Formula	Symmetry	System	Functional	Remark	Result	experiment
(001) orthorhombic perovskite MgGeO3 surface	-	7.4 Å slab	HSE06@PBE	-	ionization energy 7.99 eV	-
(110) Cu2Co surface	I4/mmm, No. 139	3.5 Å slab	revPBE	-	density of states within about 0.2 eV of the Fermi level 0.688 states/eV per atom; spin polarisation near the Fermi level -50.27 %; largest spin moment on one atom 1.813 μB	-
(10-10) Mo2AlKO8 surface	P-3m1, No. 164	4.9 Å slab	PET-OMat-S (machine-learned potential)	-	surface energy 1.81 J/m2	-
HfC	-	film, in (110) orientation,, thickness: approx. 10 Å	DFT-LDA	-	density of states at the Fermi level 0.336 states/eV per atom	-
CdSiNSb	P3m1	(11-20) surface, 5.9 Å film	GGA-PBEsol	-	electron affinity 4.12 eV	-
(10-10) In3Ni2 surface	P-3m1, No. 164	7.5 Å slab	GGA-PBEsol	-	mean distance to the nearest neighbour 2.534 Å; distance between the film's outermost nuclei 6.266 Å; shortest distance between two atoms 2.457 Å	-
(001) Cu3Ni2 surface	C2/m, No. 12	7.9 Å slab	DFT-LDA	doubtful: it includes the strain energy of another functional's geometry	surface energy 2.87 J/m2	-
(110) cubic ZnTe surface	-	6.4 Å slab	GGA-PBE	-	ionization energy 5.04 eV	ionisation energy = 5.76 eV ((110) face)
TiSrO3	Cm, No. 8	+0.75% biaxial strain in the (11-20) plane	SCAN	-	theoretical widest gap near the Fermi level 2.581 eV; theoretical gap between filled and empty levels 2.581 eV	unstrained TiSrO3 (perovskite, Pm-3m): band gap = 3.25 eV (indirect)
VLu2AsO8	I-4m2, No. 119	-	r2SCANh	doubtful: it includes the strain energy of another functional's geometry	energy of mixing from LuAsO4 and LuVO4 in the I41/amd structure 0.075 meV/atom	-
(11-20) AlGaCu2O4 surface	P-3m1, No. 164	7.4 Å slab	HSE	-	theoretical smallest direct gap 2.297 eV	-
SnCuNi2	Ama2, No. 40	-	GGA-PBEsol	-	volume 12.8 Å³/atom	SnCuNi2 (Fm-3m): volume = 13.05 Å³/atom (diffraction)
Zn4TeSe2S	P-42m	neutral S-on-Se antisite, 32-atom cell	GGA-PBEsol	-	mean outward shift of the defect site's first shell of neighbours -0.093 Å; largest shift of a host atom 0.093 Å	-
B6N5P	R3, No. 146	oxygen-on-nitrogen substitution (site 2 of 3), site fraction 1/20	SCAN	-	net spin moment of the cell 1 μB; largest spin moment on one atom 0.410 μB	-
LuF3	P-3m1, No. 164	barium-on-lutetium substitution, site fraction 1/9	GGA-PBE	-	theoretical widest gap near the Fermi level 7.319 eV; theoretical gap between filled and empty levels 0.000 eV	-
Cd6S3Te2Se	P31m, No. 157	-	revPBE	-	mean electron effective mass 0.08 m_e	-
Al5Ni3	P4/mmm, No. 123	neutral hydrogen at an interstitial site, 32-site supercell	GGA-PBEsol	-	density of states within about 0.4 eV of the Fermi level 0.332 states/eV per atom	-
MgZnCl4	P-4m2	Se substituting for Cl (next to 2 Zn), 12.5% Se	r²SCAN	-	theoretical widest gap near the Fermi level 2.674 eV; theoretical gap between filled and empty levels 1.267 eV	-
VScCa2O6	I4/m, No. 87	-	GGA-PBEsol	doubtful	hole mass (harmonic mean over directions) 0.717 m_e	-
CoC2N2S2	C2/m, No. 12	-	r2SCAN+rVV10	-	largest spin moment on one atom 0.906 μB	ordered moment = 3.018 μB (for Co, 1.5 K, powder neutron diffraction)
Al3PAs2	I-4m2	-	r²SCAN	-	theoretical widest gap near the Fermi level 1.798 eV; theoretical gap between filled and empty levels 1.798 eV	-
BiSbTe3	-	neutral bismuth antisite on the antimony site in a sheet, 20-site supercell	GGA-PBE	-	electron affinity 4.40 eV	-
BiAg4Li8Sb3	P-43m, No. 215	-	GGA-PBEsol	-	highest zone-centre vibration of the computed cell 324.2 cm⁻¹	-
Ga3AlSb4	P-43m, No. 215	-	r²SCAN	-	lattice constant a 6.147 Å; density 5.170 g/cm³; mean distance to the nearest neighbour 2.661 Å; mean distance from Al to its 4 nearest neighbours 2.669 Å	-
(11-20) GaAlP2 surface	P3m1, No. 156	3.9 Å slab	GGA-PBE	-	electron affinity 3.78 eV	-
TaWMo	Fmm2	-	DFT-LDA	-	density of states within about 0.2 eV of the Fermi level 0.463 states/eV per atom; mean Fermi velocity 8.142 10⁵ m/s	-
MoWN2	P3m1, No. 156	-	GGA-PBE	-	volume 11.9 Å³/atom	-
SnMg2SiN4	I-4, No. 82	neutral silicon vacancy, 40-site supercell	GGA-PBE	-	theoretical widest gap near the Fermi level 0.943 eV; theoretical gap between filled and empty levels 0.170 eV	-
W2MoS3Se3	Cm	sheet, 1 layer	optB86b-vdW	doubtful: it includes the strain energy of another functional's geometry	formation energy -0.72 eV/atom	-
KAuS	Cmcm	-	r²SCAN	-	lattice constant a 6.318 Å; lattice constant b 7.849 Å; lattice constant c 6.673 Å; density 5.381 g/cm³; mean distance to the nearest neighbour 2.618 Å; shortest distance between two atoms 2.319 Å	a = 6.304, b = 7.85, c = 6.52 Å (diffraction, on the paper's own axes)
(0001) Ag surface	R-3m, No. 166	14.0 Å slab	PET-OMAD-S (machine-learned potential)	-	surface energy 0.97 J/m2	Ag (Fm-3m): mean surface energy = 1.14 J/m² (crystal-vapour)
ZrHfO4	Pc, No. 7	-	GGA-PBE	-	lattice constant a 5.076 Å; lattice constant b 5.294 Å; lattice constant c 5.105 Å; density 8.080 g/cm³; mean distance to the nearest neighbour 2.071 Å; β of the conventional cell 90.40 °	-